{"formula": "In3Al2P4Sb", "sg": "R3m", "case": "fixed In3Ga2P4Sb cell", "xc": "r²SCAN", "remark": "without LO-TO splitting", "highest optical phonon frequency at Γ [cm-1]": 432}
{"formula": "intermetallic Sc8In", "sg": "I4/mmm", "xc": "PET-OMat-S (machine-learned potential)", "remark": "without LO-TO splitting", "highest optical phonon frequency at Γ [cm-1]": 203}
{"formula": "Tl4InBr3I2", "sg": "C2/m", "xc": "r²SCAN", "remark": "without LO-TO splitting", "highest optical phonon frequency at Γ [cm-1]": 93}
{"formula": "Ga3AlPAs3", "sg": "Pmm2", "case": "+1% biaxial strain in the (001) plane", "xc": "PBEsol", "remark": "without LO-TO splitting", "highest optical phonon frequency at Γ [cm-1]": 409}
{"formula": "intermetallic Nb2Pt3", "sg": "I4/mmm", "xc": "r²SCAN", "remark": "without LO-TO splitting", "highest optical phonon frequency at Γ [cm-1]": 239}
{"formula": "NiAs-type niobium(II) sulfide", "case": "+1% [1-100] uniaxial strain", "xc": "PBEsol", "remark": "without LO-TO splitting", "highest optical phonon frequency at Γ [cm-1]": 396}
{"formula": "Au2CaSiS4", "sg": "Pmn21", "xc": "r²SCAN", "remark": "without LO-TO splitting", "highest optical phonon frequency at Γ [cm-1]": 544}
{"formula": "intermetallic MgPd3Cu2", "sg": "P-3m1", "xc": "HSE06", "remark": "without LO-TO splitting", "highest optical phonon frequency at Γ [cm-1]": 284}
{"formula": "RbVF6 (rubidium vanadium fluoride)", "sg": "R-3m", "xc": "r²SCAN", "remark": "without LO-TO splitting", "highest optical phonon frequency at Γ [cm-1]": 671}
{"formula": "Cd4HgO5", "sg": "I4/m", "xc": "MACE-MPA-0 (machine-learned potential)", "remark": "without LO-TO splitting", "highest optical phonon frequency at Γ [cm-1]": 348}
{"formula": "beta-dialuminium titanium pentaoxide", "sg": "Cmcm", "case": "(100) biaxial strain, ε = -0.75%", "xc": "PBEsol", "remark": "without LO-TO splitting", "highest optical phonon frequency at Γ [cm-1]": 884}
{"formula": "intermetallic Pd3In", "sg": "Pm-3m", "xc": "r²SCAN", "remark": "without LO-TO splitting", "highest optical phonon frequency at Γ [cm-1]": 196}
{"formula": "Ti3Ni2Zn3", "sg": "P-62m", "xc": "MACE-MPA-0 (machine-learned potential)", "remark": "without LO-TO splitting", "highest optical phonon frequency at Γ [cm-1]": 229}
{"formula": "intermetallic CoPt", "sg": "P4/nmm", "case": "fixed RuPt cell", "xc": "PBEsol", "remark": "without LO-TO splitting", "highest optical phonon frequency at Γ [cm-1]": 199}
{"formula": "intermetallic Ti2Rh2Co3Ni", "sg": "Fmmm", "case": "+1.2% [001] uniaxial strain", "xc": "PBEsol", "remark": "without LO-TO splitting", "highest optical phonon frequency at Γ [cm-1]": 291}
{"formula": "SrHfV2O8 (strontium hafnium vanadium oxide)", "sg": "C2/m", "xc": "PET-OMat-S (machine-learned potential)", "remark": "without LO-TO splitting", "highest optical phonon frequency at Γ [cm-1]": 940}
{"formula": "AgAlSTe", "sg": "I212121", "xc": "PBEsol", "remark": "without LO-TO splitting", "highest optical phonon frequency at Γ [cm-1]": 403}
{"formula": "SnC", "sg": "P42/mnm", "case": "+1% uniaxial strain along [001], other dimensions held", "xc": "r2SCAN+D3(BJ)-ATM", "remark": "without LO-TO splitting", "highest optical phonon frequency at Γ [cm-1]": 691}
{"formula": "LaPdZn2Si", "sg": "I4mm", "xc": "MACE-MPA-0 (machine-learned potential)", "remark": "without LO-TO splitting", "highest optical phonon frequency at Γ [cm-1]": 283}
{"formula": "beta-mercury(II) sulfide", "sg": "F-43m", "xc": "r²SCAN", "remark": "without LO-TO splitting", "highest optical phonon frequency at Γ [cm-1]": 158, "experiment": "HgS (F-43m): highest zone-centre phonon = 177 cm⁻¹ (film, optical spectra)"}
{"formula": "Ti4S5Te3", "sg": "P3m1", "xc": "rVV10", "remark": "without LO-TO splitting", "highest optical phonon frequency at Γ [cm-1]": 343}
{"formula": "Ti6In2O", "sg": "P4/mmm", "xc": "PBEsol", "remark": "without LO-TO splitting", "highest optical phonon frequency at Γ [cm-1]": 538}
{"formula": "In5NAs3Sb", "sg": "R3m", "case": "at 1 GPa", "xc": "SevenNet-0 (machine-learned potential)", "remark": "without LO-TO splitting", "highest optical phonon frequency at Γ [cm-1]": 486}
{"formula": "Pt2S2SeTe", "sg": "Pm", "xc": "r2SCAN+D3(BJ)", "remark": "without LO-TO splitting", "highest optical phonon frequency at Γ [cm-1]": 307}